Within EAM (force field), TiW [#65] ([010] axis strained uniaxially by -1.5%) (remark: without LO-TO splitting) is found to have an ω_max(Γ) of 285 cm⁻¹.
zinc-blende InAs [F-43m] (+2% uniaxial strain along [111]) was studied in GFN1-xTB (tight binding) (remark: without LO-TO splitting), where its ω_max(Γ) equals 226 cm⁻¹. In the lab, unstrained InAs (F-43m) shows a highest zone-centre phonon of 221.8 cm⁻¹ (polycrystal, 295 K, micro-Raman).